Ca2YAu2AgIn3 (010) surface in Amm2, no. 38, 13.5 Å film by r2SCAN+SOC (remark: doubtful) → DOS within ~0.2 eV of EF 0.575 states/eV per atom
LaNiO3 in R-3c, Si substituting for Ni, 1 in 8 by r2SCAN+rVV10 → DOS within ~0.4 eV of EF 0.078 states/eV per atom, total magnetic moment per cell 8 μ_B, maximum local spin moment 1.435 μ_B
Sc3Pd12Sn in P4/mmm, no. 123, neutral palladium vacancy (site 5 of 5), 32-atom cell by GGA-PBEsol → DOS within ~0.4 eV of EF 0.589 states/eV per atom
americium(III) chloride in P63/m, no. 176 by PBEsol+SOC (remark: doubtful) → DOS within ~0.4 eV of EF 1.228 states/eV per atom
Sr2AgSbO6 in I4/m, no. 87 by GGA-PBEsol (remark: doubtful) → average electronic part of the relative permittivity 7.573, orientationally averaged refractive index in the long-wavelength limit 2.752
rhombohedral aluminum carbide in R-3m, no. 166, lithium-on-aluminum substitution (site 2 of 2), 1 in 16 by DD-PBE0 (remark: doubtful: the moment doesn't fit the electron count, so bands are partly filled on this k-mesh) → calculated largest energy gap near the Fermi level 2.097 eV, calculated highest occupied to lowest unoccupied eigenvalue gap 0.000 eV, total magnetic moment per cell 0.750 μ_B, maximum local spin moment 0.188 μ_B; vs experimental value: undoped Al4C3 (R-3m): band gap 2.3 eV (single crystal, optical absorption)
Zr2ZnSi in Amm2, no. 38, neutral zirconium vacancy (next to 3 Si and 4 Zn), 28-atom cell, from the pure elements by GGA-PBEsol → ΔEf 3.82 eV
W3P in C2, no. 5, tellurium-on-phosphorus substitution, 1 in 8 by r²SCAN → DOS within ~0.4 eV of EF 0.591 states/eV per atom